Simulation summary

When monoclinic AgRbS2Zn (space group C2/c) is calculated with r2SCAN meta-GGA (remark: without LO-TO splitting), the top zone-centre optical mode is 332 cm⁻¹.
When monoclinic ordered Cd0.25Zn0.75Se0.5Te0.5 (space group Pm) ((010) plane strained biaxially by -2.4%) is calculated with PET-MAD-S 1.6 (machine-learned potential) (remark: without LO-TO splitting), the top zone-centre optical mode is 222 cm⁻¹.
When monoclinic LiSe3V (space group Cm) is calculated with r2SCAN+D3(BJ)-ATM (remark: without LO-TO splitting), the top zone-centre optical mode is 422 cm⁻¹.
When trigonal Cl6Rb2Ti (space group P-3m1) (cell parameters taken from Cs2TiCl6) is calculated with DFT (PBEsol) (remark: without LO-TO splitting), the top zone-centre optical mode is 316 cm⁻¹.
When monoclinic Fe5Ga (space group C2/m) ([010] axis strained by +2.4%, remaining dimensions unchanged) is calculated with DFT (PBEsol) (remark: without LO-TO splitting), the top zone-centre optical mode is 327 cm⁻¹.
We ran r2SCAN+D3(BJ) on monoclinic P2SSe2 (space group C2/m) (cell parameters taken from As2SSe2) (remark: without LO-TO splitting) and found that its top zone-centre optical mode is 484 cm⁻¹.
When hexagonal SeV (space group P6_3/mmc) (-1% [0001] uniaxial strain) is calculated with MACE-MPA-0 (machine-learned potential) (remark: not the ground state; without LO-TO splitting), the top zone-centre optical mode is 206 cm⁻¹.
We ran r2SCAN meta-GGA on CaAg2GeS4 (space group I222) (+1.5% uniaxial strain along [100], other dimensions held) (remark: without LO-TO splitting) and found that its top zone-centre optical mode is 382 cm⁻¹.
When monoclinic AlZn3 (space group C2/m) ((010) plane strained biaxially by -1%) is calculated with DFT (PBEsol) (remark: without LO-TO splitting), the top zone-centre optical mode is 296 cm⁻¹.
We ran r2SCAN meta-GGA on trigonal AgCl6MnSc (space group P312) (remark: without LO-TO splitting) and found that its top zone-centre optical mode is 297 cm⁻¹.
We ran DFT (PBEsol) on tetragonal AsCo2LaSi (space group I4mm) (remark: without LO-TO splitting) and found that its top zone-centre optical mode is 374 cm⁻¹.
When cubic BAs (space group F-43m) (+1.8% shear strain between [110] and [001]) is calculated with r2SCAN meta-GGA (remark: without LO-TO splitting), the top zone-centre optical mode is 709 cm⁻¹. Experiment gives unstrained BAs (zinc blende, F-43m) a highest zone-centre phonon of 697.7 cm⁻¹ (single crystal, Raman spectroscopy).
When orthorhombic Ba3Ca4O7 (space group Immm) is calculated with MACE-MPA-0 (machine-learned potential) (remark: without LO-TO splitting), the top zone-centre optical mode is 464 cm⁻¹.
We ran PET-OMAD-S (machine-learned potential) on chromatite (CaCrO4) (under an applied pressure of 2.5 GPa) (remark: without LO-TO splitting) and found that its top zone-centre optical mode is 939 cm⁻¹.
We ran DFT (PBEsol) on delafossite ScCuO2 (space group R-3m) (-2.4% uniaxial strain along [1-100], other dimensions held) (remark: without LO-TO splitting) and found that its top zone-centre optical mode is 709 cm⁻¹.
When orthorhombic ordered Ba0.5Sr0.5O2 (space group Cmmm) ((100) plane strained biaxially by +0.5%) is calculated with r2SCAN meta-GGA (remark: without LO-TO splitting), the top zone-centre optical mode is 923 cm⁻¹.
We ran rigid-ion Morse (force field) on rock-salt BaO ((001) plane strained biaxially by +0.5%) (remark: without LO-TO splitting) and found that its top zone-centre optical mode is 276 cm⁻¹. Measurements on unstrained BaO (Fm-3m) find a highest zone-centre phonon of 146 cm⁻¹ (infrared TO mode).
When tetragonal Bi2SnZn (space group I-42d) is calculated with PET-OMat-S (machine-learned potential) (remark: without LO-TO splitting), the top zone-centre optical mode is 160 cm⁻¹.
We ran PET-OMat-S (machine-learned potential) on tetragonal Ag3AuHf2 (space group P4mm) (remark: without LO-TO splitting) and found that its top zone-centre optical mode is 156 cm⁻¹.
We ran r2SCAN meta-GGA on triclinic Cd6S2SeTe3 (space group P1) (cell parameters taken from Hg6S2Te3Se) (remark: without LO-TO splitting) and found that its top zone-centre optical mode is 256 cm⁻¹.
When monoclinic AlSe4W (space group C2/m) is calculated with r2SCAN meta-GGA (remark: without LO-TO splitting), the top zone-centre optical mode is 332 cm⁻¹.
We ran WC on MgO2 (space group Pa-3) (+3% uniaxial strain along [001], other dimensions held) (remark: without LO-TO splitting) and found that its top zone-centre optical mode is 878 cm⁻¹.
We ran DFT (PBEsol) on orthorhombic Cu3GeLa4 (space group Pmm2) (+2.4% equibiaxial strain in (001), other strain components zero) (remark: without LO-TO splitting) and found that its top zone-centre optical mode is 159 cm⁻¹.
When monoclinic ordered Al0.5Ga0.5PO4 (space group C2) is calculated with PET-OMat-S (machine-learned potential) (remark: without LO-TO splitting), the top zone-centre optical mode is 1174 cm⁻¹.
When Sr2CdO2Br2 (space group C2/m) is calculated with WC (remark: without LO-TO splitting), the top zone-centre optical mode is 571 cm⁻¹.
We ran DFT (PBEsol) on hexagonal Au3Cu2Zr3 (space group P-62m) (remark: without LO-TO splitting) and found that its top zone-centre optical mode is 225 cm⁻¹.
We ran PET-OMat-S (machine-learned potential) on orthorhombic Pd2Ta (space group Immm) (-1.5% [001] uniaxial strain) (remark: without LO-TO splitting) and found that its top zone-centre optical mode is 204 cm⁻¹.
When Cu2AgZn (space group P4/mmm) (on the lattice of Pd2AgZn) is calculated with DFT-LDA (remark: without LO-TO splitting), the top zone-centre optical mode is 202 cm⁻¹.
When In5NAs3Sb (space group R3m) (at 0.5 GPa) is calculated with DFT (PBEsol) (remark: without LO-TO splitting), the top zone-centre optical mode is 497 cm⁻¹.
We ran HSE06+D3(BJ) on tetragonal FeS (space group P4/nmm) (+2% [100] uniaxial strain) (remark: without LO-TO splitting) and found that its top zone-centre optical mode is 464 cm⁻¹.
When rhombohedral CdS3Si (space group R-3) is calculated with r2SCAN+D3(BJ)-ATM (remark: without LO-TO splitting), the top zone-centre optical mode is 454 cm⁻¹.
When orthorhombic InMg2 (space group Immm) is calculated with PET-OMat-S (machine-learned potential) (remark: without LO-TO splitting), the top zone-centre optical mode is 234 cm⁻¹.